Calculated properties

At the EAM (force field) level, CoAgCu3 [I4mm, #107] shows a lowest q = 0 optical phonon frequency ν_opt (minus sign if imaginary) of 74.58 cm⁻¹.
At the GLLB-SC level, NaCO2 [P2_1/c, #14] (+1% uniaxial deformation along [010], cell otherwise fixed) (remark: doubtful: the differences between the cells may be largely numerical noise or rounding) shows a conduction-band effective mass of 4.13 mₑ.
At the r²SCAN level, LiSr2ReO6 [P4/mmm, #123] (P4/mmm chemical order, 67% hetero-pairs) shows a mass per unit volume of 6.325 g/cm^3 and a ⟨d_NN⟩ of 2.067 Å.
According to PBEsol+SOC, Ce2AsN2 [I4/mmm, #139] (under 2 GPa) (remark: doubtful) has a density of states N(E) averaged over approximately E_F ± 0.2 eV of 0.491 states/eV per atom.
According to PBE, Sc3AlO6 [Cm, #8] has a conduction-band effective mass of 1.61 mₑ.
According to r²SCAN, MgMnGeO5 [C2/c, #15] has a net spin moment of 0.37 μ_B/atom.
At the LDA level, Rb2PtC2 [P-3m1, #164] shows a mean atomic volume of 24.4 A^3/atom. In the lab, it shows a volume of 26.08 Å³/atom (diffraction).
At the PBE level, AgCoO4 [Amm2, #38] shows a formation energy of -0.11 eV per atom.
According to LAK, TaTiSe4 [P-6m2, #187] has a computed energy gap of 0.00 eV.
At the PBEsol level, HfTiSi2O8 [Pmmm, #47] (biaxial ε_∥ = -3%, (010) plane) shows a mean atomic volume of 9.3 A^3/atom.
According to LDA, ZrTi3Si4 [Pm, #6] (biaxial ε_∥ = -0.5%, (001) plane) has a density of states N(E) averaged over approximately E_F ± 0.2 eV of 0.299 states/eV per atom, an energy relative to the unstrained structure of 0.921 meV/atom and a mean in-plane normal stress in the tension-positive convention of -1.517 GPa.
At the LDA level, TaW2MoS8 [Pmm2, #25] shows a density of states N(E) averaged over approximately E_F ± 0.4 eV of 0.271 states/eV per atom.
According to PBE+D3(BJ), Sn2S3Se [Cm, #8] (+1.5% equibiaxial strain in (100), other strain components zero) (remark: without LO-TO splitting) has a highest Γ-point phonon frequency of 309 cm⁻¹.
At the SCAN level, Hf5SnN6 [C2/m, #12] (biaxial ε_∥ = +2.4%, (010) plane) shows a density of states N(E) averaged over approximately E_F ± 0.4 eV of 0.275 states/eV per atom.
At the HSE06 level, a sheet of Bi2Al2As3Br3 shows a computed min. direct gap of 1.549 eV.
According to PBEsol, Ta2Nb2WC5 [R-3m, #166] has a formation energy of -0.49 eV per atom.